trigonal CsAlBiH [P3m1, No. 156] by DFT-PBEsol → mean atomic volume 29.4 Å³ per atom
VCrB2 [Amm2], 1 + 1 superlattice by DFT-PBEsol → DOS within ~0.4 eV of E_F 0.533 states/eV per atom
orthorhombic Zr₃GaN [Cmcm, No. 63] by DFT (r2SCAN) → mean atomic volume 17.2 Å³ per atom
tetragonal GaVO₄ [I4̄, No. 82] by DFT-PBEsol → enthalpy of formation -2.19 eV/atom
orthorhombic MnFeCo₂Ge₂ [Pmc2₁, No. 26], superlattice with 1/1 periodicity by v2-sregTM → reflectance at 589 nm 55.81 %, refractive index at 589 nm 3.158, imaginary part of the refractive index at 589 nm 3.361, refractive index at 193 nm 1.802, imaginary part of the refractive index at 193 nm 2.204
monoclinic BiSbNb₂O₈ [Cm, No. 8], superlattice with 2/2 periodicity by DFT (r2SCAN) → mean atomic volume 13.9 Å³ per atom
trigonal ordered Ta₀.₅Nb₀.₅Te₂ [P3m1, No. 156], superlattice with 4/4 periodicity by r²SCAN+D3(BJ) → DOS within ~0.4 eV of E_F 0.706 states/eV per atom
AgAl2S3Br [Cm] by DFT-PBEsol → CBM effective mass 0.26 m_0
L12 ZrIr₃ [Pm3̄m, No. 221] by DFT (r2SCAN) → enthalpy of formation -0.82 eV/atom
1T-CrTe2 [P-3m1] by SCAN+rVV10 → magnetic moment per atom 0.83 Bohr magnetons per atom [experiment: saturation moment per atom = 0.7 μB (magnetisation)]
hexagonal MoN₂ [P6̄m2, No. 187] by PET-OMAD-S (machine-learned potential) → mean atomic volume 9.3 Å³ per atom
BaSrMg4Cu2In2 [P4mm], 2 + 2 superlattice by vdW-DF2 (remark: doubtful: it includes the strain energy of another functional's geometry) → enthalpy of formation -0.22 eV/atom
IrRh2Ga3 [P4/mmm] by DFT (r2SCAN) → DOS within ~0.4 eV of E_F 0.400 states/eV per atom
monoclinic ordered Hf₀.₅Ti₀.₅V₃ [P2₁/m, No. 11], superlattice with 2/2 periodicity by PET-MAD-S 1.6 (machine-learned potential) → bulk modulus B_0 114 GPa
tetragonal VIr by PET-OMat-S (machine-learned potential) → mean atomic volume 13.9 Å³ per atom [experiment: volume = 13.79 Å³/atom (diffraction)]
tetragonal Ta₂VFe [P4/mmm, No. 123] by DFT-PBEsol → cell parameter a 3.064 Å, lattice parameter c 6.173 Å, density ρ 13.43 g cm⁻³, ⟨d_NN⟩ 2.650 Å, mean Fe–neighbor distance (8 nearest neighbors) 2.641 Å
orthorhombic Pd₃Se [Cmcm, No. 63] by hybrid DFT (HSE06) → enthalpy of formation -0.35 eV/atom
orthorhombic ordered Hf₁.₅Zr₁.₅Ru₂Ir [Pmma, No. 51], superlattice with 2/2 periodicity by SevenNet-0 (machine-learned potential) → enthalpy of formation -0.76 eV/atom
orthorhombic TiNiSi by r²SCAN+rVV10 → mean atomic volume 12.9 Å³ per atom [experiment: volume = 13.19 Å³/atom (diffraction)]
SrH2S2, sheet, two layers, turned 180°, H over H by r²SCAN+D3(BJ) → valence band maximum below the vacuum level 5.52 eV
orthorhombic ordered Sr₀.₅Ca₀.₅AuZn [Pmc2₁, No. 26], superlattice with 1/1 periodicity by DFT (r2SCAN) → density ρ 8.065 g cm⁻³, ⟨d_NN⟩ 2.818 Å, cell parameter a 4.591 Å, unit-cell parameter b 7.821 Å, lattice parameter c 7.482 Å, mean Sr–neighbor distance (16 nearest neighbors) 3.453 Å
tetragonal LaCoGa₂Bi [P4/mmm, No. 123] by DFT-PBEsol → bulk modulus B_0 76 GPa
tetragonal Rb₂CuAuC₄ [P4/mmm, No. 123], superlattice with 3/3 periodicity by DFT-PBEsol → strong-absorption onset (α = 10 μm⁻¹) 2.120 eV, reflectance at 589 nm 21.09 %, refractive index at 589 nm 2.604, imaginary part of the refractive index at 589 nm 0.459, refractive index at 193 nm 1.588, imaginary part of the refractive index at 193 nm 0.425
cubic ordered Ni₃Si₀.₅Ge₀.₅ [Fm3̄m, No. 225], superlattice with 1/1 periodicity by DFT-PBEsol → enthalpy of formation -0.43 eV/atom